Q: What does DFT (PBE) give for ordered Ta0.5Nb0.5Co3 in P-6m2, No. 187 (uniaxially strained by -0.75% along [11-20])?
A: The lattice constant c is 4.151 angstrom, the crystal density is 10.92 g/cc, the mean nearest-neighbour (NN) spacing is 2.471 angstrom, the min. Ta–1NN distance is 2.564 angstrom, the maximum first-shell Ta–neighbour separation r_max is 2.602 angstrom and the average transverse strain is 0.205 %.

Q: What does DFT-LDA give for MgZnO2 in P4/mmm (+2% uniaxial strain along [100])?
A: The lattice constant c is 4.160 angstrom, the crystal density is 5.416 g/cc, the mean nearest-neighbour (NN) spacing is 2.080 angstrom, the min. Mg–1NN distance is 2.080 angstrom, the maximum first-shell Mg–neighbour separation r_max is 2.118 angstrom and the average transverse strain is -0.501 %.

Task: estimate the DFT (r2SCAN) result for ordered K0.5Li0.5NbO3 in R3m, No. 160 (+1.6% (0001) biaxial strain) (remark: doubtful).
Answer: lattice constant c 16.18 angstrom

Task: estimate the DFT (PBEsol) result for InZnScO4 in R3m, No. 160 (uniaxially strained by -1.6% along [11-20]).
Answer: lattice constant c 26.46 angstrom, crystal density 5.495 g/cc, mean nearest-neighbour (NN) spacing 2.021 angstrom, min. In–1NN distance 2.193 angstrom, maximum first-shell In–neighbour separation r_max 2.250 angstrom and average transverse strain 0.597 %

Q: What does DFT (PBEsol) give for ordered Hg0.5Zn0.5S in R3m, No. 160 (-0.8% (11-20) biaxial strain)?
A: The lattice constant c is 19.50 angstrom, the crystal density is 6.220 g/cc, the mean nearest-neighbour (NN) spacing is 2.368 angstrom, the min. Zn–1NN distance is 2.299 angstrom, the maximum first-shell Zn–neighbour separation r_max is 2.382 angstrom and the perpendicular strain ε⊥ along the (11-20) normal is 0.809 %.

Task: estimate the DFT (PBEsol) result for In2CuTe4 in I-4, No. 82 (+1% (100) biaxial strain).
Answer: lattice constant c 12.14 angstrom, crystal density 6.154 g/cc, mean nearest-neighbour (NN) spacing 2.619 angstrom, min. In–1NN distance 2.798 angstrom, maximum first-shell In–neighbour separation r_max 2.813 angstrom and perpendicular strain ε⊥ along the (100) normal -1.212 %

Q: What does DFT (PBEsol) give for Ba3Bi2O6 in I4/mmm (remark: doubtful)?
A: The lattice constant c is 20.14 angstrom.

When unstrained ZnCs3Cl5 (I4/mcm) is measured, a = 9.242, c = 14.493 Å (292 K, diffraction).
Q: What does DFT (PBEsol) give for ZnCs3Cl5 in I4/mcm, No. 140 (uniaxially strained by +1% along [100])?
A: The lattice constant c is 14.29 angstrom, the crystal density is 3.547 g/cc, the mean nearest-neighbour (NN) spacing is 2.782 angstrom, the min. Cs–1NN distance is 3.386 angstrom, the maximum first-shell Cs–neighbour separation r_max is 3.807 angstrom and the average transverse strain is -0.293 %.

Experimentally, unstrained BiAgSe2 (P-3m1) has a density of 7.95 g/cm³ (300 K, X-ray density). Experimentally, unstrained BiAgSe2 (R-3m) has a = 4.165, c = 19.793 Å (diffraction).
Task: estimate the DFT (PBE) result for rhombohedral BiAgSe2 (-1.2% (11-20) biaxial strain).
Answer: lattice constant c 19.62 angstrom, crystal density 7.898 g/cc, mean nearest-neighbour (NN) spacing 2.866 angstrom, min. Bi–1NN distance 2.970 angstrom, maximum first-shell Bi–neighbour separation r_max 2.983 angstrom and perpendicular strain ε⊥ along the (11-20) normal 1.212 %

Experimentally, unstrained CaCN2 (CsCl2I type, R-3m) has a = 3.67, c = 14.85 Å. Experimentally, unstrained CaCN2 (hexagonal, R-3m) has a density of 2.29 g/cm³ (298 K).
Task: estimate the DFT (PBE) result for CaCN2 in R-3m, No. 166 (uniaxially strained by -1.2% along [11-20]).
Answer: lattice constant c 14.90 angstrom, crystal density 2.252 g/cc, mean nearest-neighbour (NN) spacing 1.546 angstrom, min. C–1NN distance 1.237 angstrom, maximum first-shell C–neighbour separation r_max 1.237 angstrom and average transverse strain 0.277 %

Experiment gives unstrained SiO2 (β-quartz, P6222) a = 4.999, c = 5.459 Å and a density of 2.53 g/cm³ (high-temperature form).
Task: estimate the DFT (PBEsol) result for high quartz (SiO2) (-1.5% (10-10) biaxial strain).
Answer: lattice constant c 5.483 angstrom, crystal density 2.436 g/cc, mean nearest-neighbour (NN) spacing 1.611 angstrom, min. O–1NN distance 1.608 angstrom, maximum first-shell O–neighbour separation r_max 1.613 angstrom and perpendicular strain ε⊥ along the (10-10) normal 1.547 %

Q: What does DFT (r2SCAN) give for InScYN3 in I4mm, No. 107 (-2% (100) biaxial strain)?
A: The lattice constant c is 13.77 angstrom, the crystal density is 6.380 g/cc, the mean nearest-neighbour (NN) spacing is 2.235 angstrom, the min. N–1NN distance is 2.195 angstrom, the maximum first-shell N–neighbour separation r_max is 2.432 angstrom and the perpendicular strain ε⊥ along the (100) normal is 1.183 %.

Experiment gives unstrained Rh (fcc, Fm-3m) a density of 12420 kg/m³.
Q: What does DFT (PBE) give for hexagonal close-packed Rh (uniaxially strained by +2.4% along [11-20])?
A: The lattice constant c is 4.355 angstrom, the crystal density is 12.00 g/cc, the mean nearest-neighbour (NN) spacing is 2.690 angstrom, the min. Rh–1NN distance is 2.690 angstrom, the maximum first-shell Rh–neighbour separation r_max is 2.790 angstrom and the average transverse strain is -0.663 %.

Task: estimate the DFT (PBEsol) result for Cu10HfSr in P6/mmm, No. 191 (-1.5% (10-10) biaxial strain).
Answer: lattice constant c 7.937 angstrom, crystal density 8.953 g/cc, mean nearest-neighbour (NN) spacing 2.489 angstrom, min. Hf–1NN distance 2.823 angstrom and maximum first-shell Hf–neighbour separation r_max 3.156 angstrom

Q: What does PBE+D3(BJ) give for BeCl2 in P-3m1, No. 164 (uniaxially strained by +0.8% along [1-100]) (remark: doubtful)?
A: The lattice constant c is 5.750 angstrom.

Q: What does DFT (PBEsol) give for ordered Mg0.2Zn0.8O in R3m, No. 160 (-2% (10-10) biaxial strain)?
A: The lattice constant c is 38.61 angstrom, the crystal density is 5.222 g/cc, the mean nearest-neighbour (NN) spacing is 1.960 angstrom, the min. Zn–1NN distance is 1.961 angstrom, the maximum first-shell Zn–neighbour separation r_max is 1.971 angstrom and the perpendicular strain ε⊥ along the (10-10) normal is 2.239 %.